We ran r2SCAN+SOC on La2Pt4ZnAg3 in C222 and found that its average DOS within approximately ±0.2 eV of the Fermi level is 0.354 states/eV per atom. We ran DFT-PBEsol on Hf2NiIr in Fm-3m, cubic and found that its average DOS within approximately ±0.2 eV of the Fermi level is 0.800 states/eV per atom. We ran DFT-PBEsol on ZrSn2 in Cmcm and found that its average DOS within approximately ±0.2 eV of the Fermi level is 0.354 states/eV per atom, its Voigt–Reuss–Hill shear modulus is 53.07 GPa, its isotropic Young's modulus in the Voigt–Reuss–Hill (VRH) scheme is 133.9 GPa, its Poisson's ratio (Voigt–Reuss–Hill average) is 0.262, its isotropic aggregate VP is 4.499 km/s and its speed of sound (shear waves, polycrystal) is 2.557 km/s. We ran WC on HfTaAl2 in Cmmm, orthorhombic and found that its average DOS within approximately ±0.2 eV of the Fermi level is 0.561 states/eV per atom and its mean Fermi velocity ⟨vF⟩ is 5.022 10⁵ m/s. We ran DFT-PBEsol on Mg2ScAu in P4mm, tetragonal and found that its average DOS within approximately ±0.2 eV of the Fermi level is 0.473 states/eV per atom, its Voigt–Reuss–Hill shear modulus is 29.34 GPa, its isotropic Young's modulus in the Voigt–Reuss–Hill (VRH) scheme is 75.58 GPa, its C11 is 89.02 GPa, its C12 is 56.24 GPa and its C13 is 49.94 GPa. When Mg3Pt2ZnSi2 in P3m1, trigonal is calculated with DFT (r2SCAN), the average DOS within approximately ±0.2 eV of the Fermi level is 0.258 states/eV per atom. We ran DFT (r2SCAN) on InBi in P4/nmm (+2.25% shear strain between [100] and [001]) (remark: doubtful: it relaxed to a cell whose proportions differ from the given one's by over 8%) and found that its average DOS within approximately ±0.2 eV of the Fermi level is 0.244 states/eV per atom, its mean Fermi velocity ⟨vF⟩ is 6.409 10⁵ m/s, its total energy per atom referenced to zero strain is 1.053 meV/atom and its shear stress is 0.452 GPa. We ran hybrid DFT (HSE06) on Sr2ZnGa3 in Pmm2, orthorhombic and found that its average DOS within approximately ±0.2 eV of the Fermi level is 0.435 states/eV per atom. When Pt5Au in P4/mmm, tetragonal is calculated with HSE12, the average DOS within approximately ±0.2 eV of the Fermi level is 0.543 states/eV per atom. When HfMoS3Te in P3m1, trigonal (+1.6% biaxial strain parallel to (0001), zero out-of-plane strain) is calculated with optPBE-vdW, the average DOS within approximately ±0.2 eV of the Fermi level is 0.354 states/eV per atom, the total energy per atom referenced to zero strain is 6.407 meV/atom and the ⟨σ∥⟩ (tension positive) is 2.924 GPa. When ScZrRhCu in F-43m (+2.25% biaxial strain in the (001) plane) is calculated with DFT-PBEsol, the average DOS within approximately ±0.2 eV of the Fermi level is 0.760 states/eV per atom, the mean Fermi velocity ⟨vF⟩ is 3.810 10⁵ m/s, the total energy per atom referenced to zero strain is 7.411 meV/atom and the ⟨σ∥⟩ (tension positive) is 3.126 GPa. We ran DFT (r2SCAN) on ScYPtGa in Amm2 and found that its average DOS within approximately ±0.2 eV of the Fermi level is 0.680 states/eV per atom, its mean Fermi velocity ⟨vF⟩ is 3.452 10⁵ m/s, its intraband plasma frequency ωp (isotropic average) is 3.362 eV and its directionally averaged resistivity–mean free path product is 16.16 10⁻¹⁶ Ω m². We ran hybrid DFT (HSE06) on Ca2PdAu in Fm-3m, cubic (under biaxial strain of -1% in the (110) plane) and found that its average DOS within approximately ±0.2 eV of the Fermi level is 0.347 states/eV per atom, its mean Fermi velocity ⟨vF⟩ is 8.361 10⁵ m/s, its total energy per atom referenced to zero strain is 1.206 meV/atom and its ⟨σ∥⟩ (tension positive) is -0.860 GPa. We ran DFT-PBEsol on Zn3PdAg in C2/c (at 5 GPa) and found that its average DOS within approximately ±0.2 eV of the Fermi level is 0.276 states/eV per atom. When VNb4 in R-3m, rhombohedral (in the VMo4 lattice) is calculated with r2SCAN+SOC, the average DOS within approximately ±0.2 eV of the Fermi level is 1.373 states/eV per atom. We ran DFT (LDA) on WC-type NbN (-3% biaxial strain parallel to (10-10), zero out-of-plane strain) and found that its average DOS within approximately ±0.2 eV of the Fermi level is 0.131 states/eV per atom, its intraband plasma frequency ωp (isotropic average) is 2.282 eV, its directionally averaged resistivity–mean free path product is 39.21 10⁻¹⁶ Ω m², its total energy per atom referenced to zero strain is 58.15 meV/atom and its ⟨σ∥⟩ (tension positive) is -30.90 GPa. As measured, NbN (Fm-3m) has a plasma energy of 10.6 eV (film, ellipsometry).